Calculated properties

Calculations on tetragonal Hg3BeTe4 (I-42m) with r2SCAN+rVV10 yield a D_calc of 7.48 g/cc, an energy relative to competing phases of 14 meV/atom and a cohesive energy of 2.22 eV per atom. With r2SCANh, we obtain for Mg8Cd15SnS24 (P1) a ΔH_f of -1.1 eV per atom. Calculations on tetragonal Ga2GeSe (I-42d) with rev-vdW-DF2 yield a computed bandgap energy of 0.1 eV. Calculations on tetragonal Ti2CoNi (P4/mmm) with DFT (r2SCAN) yield an elongation of the equilibrium crystal shape of 1, a flatness of the minimum-surface-energy crystal shape of 1, an average surface energy of the equilibrium crystal shape of 2.04 J m⁻², a formation energy of a 5-nanometer particle of -0.145 eV per atom and an equilibrium crystal shape (ECS) sphericity Ψ of 0.93. With r2SCAN+rVV10, we obtain for the cubic UB12(311) surface (Fm-3m) a γ_surf of 3.4 J m⁻². With DFT (r2SCAN), we obtain for tetragonal CeRuPN (P4/nmm) a ΔH_f of -1.3 eV per atom. Calculations on triclinic Pb15Tm8SnSb8O48 (P1) with r2SCANh yield a ΔH_f of -2.1 eV per atom. With r2SCANh, we obtain for cubic Zn26SnS27 (F-43m) a D_calc of 4.12 g/cc and an energy relative to competing phases of 36 meV/atom. Calculations on orthorhombic Cu2SnSeS2 (Imm2) with DFT (PBEsol) yield a magnetic moment of 0.0 μB per atom. Calculations on rhombohedral InGeSe (R-3m) with DFT (r2SCAN) yield a D_calc of 5.23 g/cc, an energy relative to competing phases of 4 meV/atom and a cohesive energy of 3.38 eV per atom. With DFT (PBEsol), we obtain for the triclinic CoNi7Si8(001) surface (P-1) (without spin polarization) a work function of 4.8 eV. With DFT (r2SCAN), we obtain for FeGa4 (Im-3m) a K_0 of 89 GPa. With hybrid DFT (HSE06), we obtain for orthorhombic Mg2CdO3 (Immm) a magnetic moment of 0.0 μB per atom. Calculations on rhombohedral TeO3 (R-3c) with evGW0 from r2SCAN yield an E_g^dir (evGW₀) of 3.73 eV. With DFT (r2SCAN), we obtain for tetragonal LaNi2P2 (I4/mmm) a volume of 15 A^3/atom. As measured, it has a volume of 15.47 Å³/atom (diffraction). Calculations on Zn in an interstitial position in rhombohedral BaSrO2 (R-3m) with a hydrogen-like model (on r2SCAN's band mass) (remark: a hydrogen-like estimate) yield a donor level below the CBM (DD-RSH-CAM) of 0.01 eV and a depth of the deepest CTL from the closest band edge (DD-RSH-CAM functional) of 0.03 eV. Calculations on tetragonal TlCu4Se3 (P4/mmm) with DFT (r2SCAN) yield a ΔH_f of -0.2 eV per atom. Calculations on tetragonal Nb2B (I4/mcm) with DFT (r2SCAN) yield a K_0 of 230 GPa. With DFT (r2SCAN), we obtain for A15 Mo3Al (Pm-3n) a computed bandgap energy of 0.0 eV. In experiments on Mo3Al (Pm-3n), the band gap is 0 eV (A15, a metal, no gap). Calculations on hexagonal Cu3Si (P6_3/mmc) with DFT (r2SCAN) (remark: −0.05 eV on another face) yield a ΔE_H* (r2SCAN) of -0.268 eV. With an optimally tuned hybrid (PBE-based, with a spin-orbit correction), we obtain for tetragonal CuHg2AlS4 (I-4) a computed E_g,dir − E_g,fund (OT hybrid functional) of 0.00 eV. Calculations on rhombohedral VMoO3 (R3c) with DFT (r2SCAN) yield a volume of 11 A^3/atom. With r2SCAN+rVV10, we obtain for PbGa2I6 (R3) a D_calc of 5.06 g/cc, an energy relative to competing phases of -28 meV/atom and a cohesive energy of 2.59 eV per atom. With r2SCAN+rVV10, we obtain for the (110) surface of MgCdZn2Se4 (I-42m) a γ_surf of 0.5 J m⁻². Calculations on the tetragonal NdBiOS2(001) surface (P4/nmm) with r2SCAN+rVV10 (remark: 4f levels left out) yield a valence band maximum below the vacuum level of 5.2 eV. Calculations on the hexagonal NbAu2(10-12) surface (P6/mmm) with DFT (r2SCAN) yield a γ_surf of 1.7 J m⁻². Calculations on cubic MnCu4Sn (F-43m) with r2SCAN, for its lowest face yield a surface energy γ of 1.39 J m⁻² and a Φ of 4.01 eV. Calculations on hexagonal KNbS2 (P6_3/mmc) with hybrid DFT (HSE06) yield a computed bandgap energy of 1.3 eV. With DFT (PBEsol), we obtain for tetragonal BaMg12 (I4/mmm) a K_0 of 33 GPa. Calculations on tetragonal LaNiGeH (P4/nmm) with DFT (r2SCAN) yield a K_0 of 82 GPa. Calculations on cubic In7AlAs8 (F-43m) with QSGW yield a computed bandgap energy of 0.8 eV. With r2SCAN+rVV10, we obtain for monoclinic Gd5N (C2/m) a volume of 28 A^3/atom.